Simulation summary

compound	symmetry	method	result
Mn2WF7	C2/m	r2SCAN+U	volume 15.5 Å³ per atom
HfB (hafnium monoboride)	No. 166	PBE	shear modulus 112 GPa; Young's modulus 276 GPa
FeCo3	Immm	r2SCAN	volume 11.2 Å³ per atom
Na3Fe2O7P	No. 1	PBE	magnetic moment 0.00 μB per atom
TaFeP	Pnma	PBE	magnetic moment 0.00 μB per atom
NaRb3I2	No. 164	r2SCAN+rVV10	volume 55.7 Å³ per atom
Al3ScO6	No. 146	r2SCAN	bulk modulus 228 GPa
EuO2H2Cl	No. 11	the Hubbard-I limit (on PBEsol, with multiplets scaled to measurement)	valence of the lanthanide in the Hubbard-I limit 3; charge-transfer energy from the filled bands to the 4f shell 3.25 eV